DFT results

Calculations on MnInO3 in P6_3/mmc with PBE (remark: doubtful) yield a largest atomic spin magnetic moment of 3.606 μB. As measured, MnInO3 (P63cm) has an ordered moment of 3.25 μB (for Mn, at 1.5 K, by neutron diffraction, on a powder). With r2SCAN, we obtain for Sn4CuAu3 in P2/m ((010) in-plane biaxial strain of -1.6%) a maximum first-shell bond length around tin of 2.952 Å and a strain along the (010) plane normal of 1.874 %.